Calculated properties

WC predicts that TlSe-type KInS2 (space group I4/mcm) has a hole effective mass (harmonic mean over directions) of 0.971 m_0.
PBE gives GeMgN2 (space group R3m) (remark: doubtful: the gap is so narrow that the bands may be inverted) a hole effective mass (harmonic mean over directions) of 0.363 m_0.
MACE-MPA-0 (machine-learned potential) gives GeSi2 (space group C2/m) (+1.2% strain applied along the [100] axis) an E_strain of 1.274 meV/atom and a σ (uniaxial, tension positive) of 1.588 GPa.
WC gives a 2D slab of AsIIr (both in-plane lattice constants changed by +3%) a density of states N(E) averaged over approximately EF ± 0.2 eV of 0.810 states/eV per atom.
LDA predicts that AlAs2Bi2Ga2In (space group Pm) (remark: without LO-TO splitting) has a highest optical phonon frequency at Γ of 340 1/cm.
HSE06 predicts that AlCr4CuS8 (space group F-43m) (biaxial ε∥ = +2%, (111) plane) has a total magnetic moment per atom of 0.86 μ_B/atom.
PBEsol predicts that Be5Hf (space group P6/mmm) (+1.5% [1-100]/[0001] shear strain) has a density of states N(E) averaged over approximately EF ± 0.2 eV of 0.225 states/eV per atom, an E_strain of 1.132 meV/atom and a τ_shear of 2.494 GPa.
PBE gives a sheet of CoMoS2Se2 a theoretical band gap of 0.00 eV.
MACE-MPA-0 (machine-learned potential) predicts that a 2D slab of AlI2Pd5 (ΔL/L0 = +1.5% along the in-plane direction orthogonal to a shortest lattice vector, other dimensions clamped) (remark: without LO-TO splitting) has a highest optical phonon frequency at Γ of 245 1/cm.
LDA predicts that Fe3O6Ti (space group R3) (biaxial ε∥ = -1%, (0001) plane) has a total magnetic moment per atom of 0.40 μ_B/atom.
rSCAN gives As2CaMn2 (space group P-3m1) (biaxial ε∥ = +2%, (0001) plane) a largest atomic spin magnetic moment of 4.081 μB.
PBEsol gives Cd5S4Se (space group R3m) (biaxial ε∥ = +1.6%, (10-10) plane) a cell volume per atom of 25.8 Å3/atom.
r2SCAN predicts that BN6Sc5 (space group R32) has a cell volume per atom of 12.5 Å3/atom.
PBEsol predicts that HgMnSeTe (space group P3m1) (remark: without LO-TO splitting) has a highest optical phonon frequency at Γ of 190 1/cm.
LDA predicts that Co3Ge2 (space group P-6m2) has a total magnetic moment per atom of 0.30 μ_B/atom.
PET-OMat-S (machine-learned potential) predicts that Fe3MnNiPt (space group P4mm) (biaxial ε∥ = -2.25%, (001) plane) has an E_strain of 12.21 meV/atom and an average in-plane stress (tensile positive) of -8.257 GPa.
r2SCAN gives Ba2CaO6W (space group I4/m) a cell volume per atom of 14.9 Å3/atom. Experimentally, it has a volume of 14.76 Å³/atom (diffraction).
PBE gives rock-salt LiCl (space group Fm-3m) (+2.4% biaxial strain in the (110) plane, other dimensions held) (remark: doubtful) a hole effective mass (harmonic mean over directions) of 1.206 m_0.
LDA predicts that Cd7S5Se2 (space group I-4m2) (remark: doubtful: it includes the strain energy of another functional's geometry) has a formation energy from the elements of -0.62 eV per atom.
HSE06@PBE predicts that HfSSe (space group P-3m1) has a theoretical band gap of 0.92 eV.
PBEsol predicts that a 2D slab of BiInSb2Te6 (remark: doubtful) has a VBM depth below vacuum of 4.96 eV.
HSE06 predicts that MgN2Sn (space group P3m1) (lattice fixed to that of MgGeN2) has a theoretical min. direct gap of 1.389 eV. Experimentally, unstrained MgN2Sn (alloy, Fm-3m) has a band gap of 2.3 eV.
PBE+D3(BJ) gives CdS2Zn (space group P3m1) (-3.6% strain applied along the [1-100] axis) a theoretical min. direct gap of 1.448 eV.
r2SCAN predicts that Al5InN6 (space group P4/mmm) has a CBM effective mass of 0.42 m_0.